Compound & Symmetry & Case & Functional & Remark & Result & experiment \\
\hline
Si & I4/mmm & started as Immm & DFT (r2SCAN) & - & mean atomic volume 14.0 Å3/atom & Si (Fd-3m): volume = 20.02 Å³/atom (300 K, diffraction) \\
Mg$_{4}$S$_{2}$SeTe & R3m, No. 160 & - & DFT (PBEsol) & - & enthalpy of formation -1.20 eV atom⁻¹ & - \\
HfN & P6$_{3}$/mmc, No. 194 & (0001) in-plane biaxial strain of +1% & DFT (r2SCAN) & doubtful: it includes the strain energy of another functional's geometry & E(ε) − E(0) 3.653 meV/atom & - \\
L12 LuAl3 & Pm-3m & on the lattice of LuGa3 & DFT (PBEsol) & - & incompressibility 88 GPa & - \\
Sb$_{2}$Te$_{3}$ & R-3m, No. 166 & - & PET-OMAD-S (machine-learned potential) & doubtful: it includes the strain energy of another functional's geometry & enthalpy of formation -0.13 eV atom⁻¹ & formation enthalpy = -56.5 kJ/mol (rhombohedral, 298 K) \\
InN & - & - & vdW-DF-cx & - & lowest Γ-point phonon frequency excluding acoustic modes (imaginary reported as negative) 79.36 cm^-1 & - \\
TaC & F-43m, No. 216 & - & DFT (r2SCAN) & without LO-TO splitting & highest phonon wavenumber at q = 0 (without LO–TO splitting) 642 cm^-1 & - \\
B2 RuTa & Pm-3m & - & DFT (r2SCAN) & - & density 14.85 g/cc; mean nearest-neighbour distance 2.736 Å; lattice constant a 3.160 Å; mean Ta-site bond distance (CN = 8) 2.736 Å & a = 3.187 Å (diffraction); RuTa (L1_0, P4/mmm): density = 14.83 g/cm³ \\